| Compound | Space group | System | Method | Remark | Result | experiment |
|---|---|---|---|---|---|---|
| ordered In$_{0.2}$Ga$_{0.4}$Al$_{0.4}$P | Cm | - | PET-MAD-S 1.6+D3(BJ) (machine-learned potential) | without LO-TO splitting | top optical phonon 444 cm-1 | - |
| h-boron nitride | P6$_{3}$/mmc | shear strain of +1.5% between the [11$\bar{2}$0] and [1$\bar{1}$00] directions | non-SCC DFTB+LJ (tight binding) | doubtful | hole mass (harmonic mean over directions) 0.951 m_e | - |
| BaMn$_{2}$Bi$_{2}$ | I4/mmm | under biaxial strain of +2.4% in the (100) plane | SevenNet-l3i5 (machine-learned potential) | - | volume 30.0 Å³/atom | - |
| Nb2TaRu3 | P4/mmm | - | PET-OMAD-S (machine-learned potential) | - | elastic constant C44 56.49 GPa; Poisson's ratio (Hill average) 0.383; longitudinal speed of sound in a polycrystal 5.176 km/s; transverse speed of sound in a polycrystal 2.253 km/s; elastic Debye temperature 303.9 K | - |
| Sc5Al2N7 | C2/m | - | DFT (PBEsol) | - | mean distance from the Al site to its 6 nearest neighbours 2.127 Å | - |
| Al$_{4}$C$_{2}$Sn | R3m | - | PET-MAD-S 1.6 (machine-learned potential) | - | elastic constant C11 192.4 GPa; elastic constant C12 83.08 GPa; elastic constant C13 38.01 GPa; elastic constant C33 118.0 GPa; elastic constant C44 -364.7 GPa | - |
| CoPd$_{3}$Ni$_{2}$ | Amm2 | - | EAM (force field) | - | volume 13.2 Å³/atom | - |
| tantalum phosphide (TaP) | P$\bar{6}$m2 | - | PET-MAD-S 1.6 (machine-learned potential) | - | volume 15.7 Å³/atom | - |
| calcium orthogermanate (Ca$_{2}$GeO$_{4}$) | P2$_{1}$/c | lattice fixed to that of Ca$_{2}$SiO$_{4}$ | MACE-MPA-0 (machine-learned potential) | - | shear modulus (Hill average) 37.76 GPa; Young's modulus (Hill average) 100.7 GPa; Poisson's ratio (Hill average) 0.333; longitudinal speed of sound in a polycrystal 6.407 km/s; transverse speed of sound in a polycrystal 3.206 km/s; elastic Debye temperature 444.2 K | - |
| Cd$_{3}$H$_{4}$O$_{5}$ | P$\bar{3}$m1 | - | r²SCAN+D4 | - | volume 10.5 Å³/atom | - |
| BiMnSe$_{3}$ | C2/m | - | rev-vdW-DF2 | - | volume 24.7 Å³/atom | - |
| NbTa5C6 | P-3m1 | - | PET-OMAD-S (machine-learned potential) | - | shear modulus (Hill average) 152.4 GPa; Young's modulus (Hill average) 391.2 GPa; elastic constant C11 495.8 GPa; elastic constant C12 179.7 GPa; elastic constant C13 229.2 GPa; elastic constant C33 439.6 GPa | - |
| H$_{4}$NF | P6$_{3}$mc | under biaxial strain of -1% in the (0001) plane | DFT-LDA | without LO-TO splitting | top optical phonon 3068 cm-1 | unstrained H4NF (P63mc): highest zone-centre phonon 2876 cm⁻¹ (powder, Raman spectroscopy) |
| tetragonal TiRh | - | under biaxial strain of -1% in the (110) plane | DFT (PBE) | - | strain normal to the (110) plane 1.284 % | - |
| cubic perovskite CsCdBr3 | Pm-3m | on the lattice of CsGeBr3 | DFT-LDA | - | mean electron mass 0.14 m_e | - |
| AuCuIn$_{4}$ | I422 | - | DFT (PBEsol) | - | density 9.752 g/cm³; mean distance to the nearest neighbour 2.810 Å; lattice constant a 6.800 Å; lattice constant c 5.302 Å; mean distance from the Au site to its 10 nearest neighbours 2.842 Å | - |